- B6C in R-3m, #166: r2SCAN lattice parameter a 5.541 Å, unit-cell edge length c 12.22 Å, calculated density 2.357 g/cm3, average nearest-neighbor distance ⟨d_NN⟩ 1.611 Å, average bond length from C to its 3 closest atoms 1.541 Å
- RuPt7 in Fm-3m, #225: PET-OMAD-S (machine-learned potential) formation energy from the elements 0.03 eV atom⁻¹
- ScAl4Sb5 in I-4, #82: GW (G0W0 from r2SCAN) calculated energy gap 2.02 eV
- CaYPt4In2 in P-6m2, #187: PET-OMat-S (machine-learned potential) incompressibility 95 GPa
- Hf3NbC2N2 in P-6m2, #187: r2SCAN average volume per atom 11.8 Å3/atom
- In2GaAlN4 in R3m, #160: r2SCAN calculated energy gap 0.86 eV
- HfZrPtSe6 in P3m1, #156: rVV10 average volume per atom 24.7 Å3/atom
- CaLaTeSe in R3m: PBEsol orientationally averaged ρλ figure of merit 21.85 10⁻¹⁶ Ω m², in-plane ρλ product 20.12 10⁻¹⁶ Ω m², product of resistivity and electron mean free path along the c direction 26.40 10⁻¹⁶ Ω m², Poisson's ratio (Voigt–Reuss–Hill average) 0.271, speed of sound (longitudinal, polycrystalline) 4.149 km/s, polycrystalline shear wave velocity 2.325 km/s
- V4Se4BrCl3 in Cm, #8: LDA calculated energy gap 0.23 eV
- Se in C2/m, #12: r2SCAN+D3(BJ) (remark: without LO-TO splitting) highest optical phonon frequency at Γ 393 cm-1; vs expt.: Se (trigonal selenium, P3121): highest zone-centre phonon 237 cm⁻¹ (single crystal, A1, Raman)
- NbAs2 in C2/m, +0.5% biaxial strain in the (001) plane: PBEsol calculated energy gap 0.00 eV; vs expt.: unstrained NbAs2 (C2/m): band gap 0 eV (a metal, no gap)
- HfIrBi in F-43m, #216, on the lattice of HfCoBi: GW (G0W0 from r2SCAN) calculated energy gap 1.04 eV
- Na3LiBe2S4 in Cm: r2SCAN static ε_r 11.8
- tetragonal rutile VO2: HSEsol (remark: doubtful: the run may have ended in a false, metastable or unconverged electronic or spin state) largest local spin magnetic moment μ_spin 0.884 μB
- Ti3WPd2 in Cmmm, #65: PBEsol DOS near E_F (about ±0.2 eV) 0.940 states/eV per atom
- MgZn2O3 in Immm, #71: PBEsol calculated energy gap 1.68 eV; vs expt.: MgZn2O3 (alloy, P63mc): band gap 3.99 eV (film, optical transmission)
- Zr4V4SiGe3 in I4mm, #107: r2SCAN DOS near E_F (about ±0.4 eV) 0.472 states/eV per atom
- LaCaAuAg in F-43m, #216: LDA DOS near E_F (about ±0.2 eV) 0.704 states/eV per atom, Fermi velocity averaged over the Fermi surface 4.569 10⁵ m/s
- Fe5S4 in I4/m: PBEsol+DMFT largest screened d-shell local moment in the paramagnetic phase 2.436 μB, maximum equal-time d-shell moment 2.739 μB
- MnCo2In3 in P4/mmm, #123: PBEsol magnetization M 0.42 Bohr magnetons per atom
- Ca4AsSe2Cl in I4/mmm: PBEsol incompressibility 46 GPa
- TaPd in P4/nmm, #129, +1.6% uniaxial strain along [100], other dimensions held: SevenNet-0 (machine-learned potential) frequency of the lowest Γ-point optical mode (negative values denote imaginary frequencies) 82.62 cm-1
- NbS in P63/mmc, started as wurtzite: GAM Fermi velocity averaged over the Fermi surface 3.465 10⁵ m/s, intraband plasma frequency ω_p (isotropic average) 5.369 eV, intraband plasma frequency ω_p (E ∥ ab) 4.417 eV, bare c-axis plasma frequency ω_p,c 6.889 eV, orientationally averaged ρλ figure of merit 8.327 10⁻¹⁶ Ω m², in-plane ρλ product 11.02 10⁻¹⁶ Ω m²
- Ti2MoB2 in P4/mbm, #127: PBEsol c33 397.5 GPa, c44 167.8 GPa, Poisson's ratio (Voigt–Reuss–Hill average) 0.216, speed of sound (longitudinal, polycrystalline) 8.450 km/s, polycrystalline shear wave velocity 5.083 km/s, Debye temperature Θ_D from the average sound velocity 747.8 K